DFT results

Compound, Space group, System, observed, Method, Remark, Calculated lowest direct bandgap [eV]
YCl3, C2/m, "sheet, 1 layer", -, HSE06@PBE, -, 6.620
baddeleyite-type HfO2, -, -, "smallest direct gap 5.61 eV (monoclinic, powder, 300 K, diffuse reflectance)", HSE06@PBE, -, 5.897
(11-20) ordered Hg0.5Zn0.5O surface, "P3m1, trigonal", 5.1 Å film, -, PBE0+D3(BJ), -, 3.707
ordered In0.5Ga0.5Se0.5Te0.5, "R3m, rhombohedral", "two-dimensional structure, 3 layers", -, HSE06@PBE, -, 0.728
ordered Si0.5Ge0.5, "P63/mmc, hexagonal", -, -, PBEsol, -, 0.623
YLuO3, P3m1, "(11-20) surface, 7.2 Å film", -, HSE06@PBE, -, 4.519
Sn2SSe3, Pm, "sheet, 2 layers", -, HSE06@PBE, -, 1.463
zinc-blende GaN, F-43m, "(110) surface, 6.4 Å film", "bulk GaN (zincblende, F-43m): band gap 3.3 eV (0 K)", PBE0@PBE, -, 3.567
(100) GeHfO4 surface, "Cmmm, orthorhombic", 6.5 Å film, -, HSE06@PBE, -, 3.150
wurtzite GaP, P63mc, -, "GaP (wurtzite, P63mc): band gap 2.13 eV (nanostructure, 4 K)", PBE+D3(BJ), -, 1.282
PtSe4Sn, "C2/m, monoclinic", "two-dimensional structure, 2 layers", -, HSE06, -, 1.414
rhombohedral Bi2Se3, R-3m, -, band gap 0.28 eV (tetradymite type), r²SCAN, -, 0.602
(110) ordered PbS0.5Se0.5 surface, "P4/mmm, tetragonal", 6.0 Å film, "bulk PbS0.5Se0.5 (alloy, Fm-3m): band gap 0.33 eV (300 K)", r²SCAN, -, 1.785
(110) ordered In0.5Al0.5N surface, "I-42d, tetragonal", 6.6 Å film, "In0.5Al0.5N (alloy, wurtzite, P63mc): optical gap 2.56 eV (film, sputtered on sapphire, degenerate n-type 10^20-10^21 cm-3, Burstein-Moss shifted)", HSE06@PBE, -, 2.413
Ga2AlAsSb2, Imm2, -, -, PBEsol+D3(BJ), doubtful: the gap is so narrow that the bands may be crossed or inverted, 0.133
AuHO2, "Pmn21, orthorhombic", "two-dimensional structure, 5 layers", -, HSE06@PBE, -, 2.971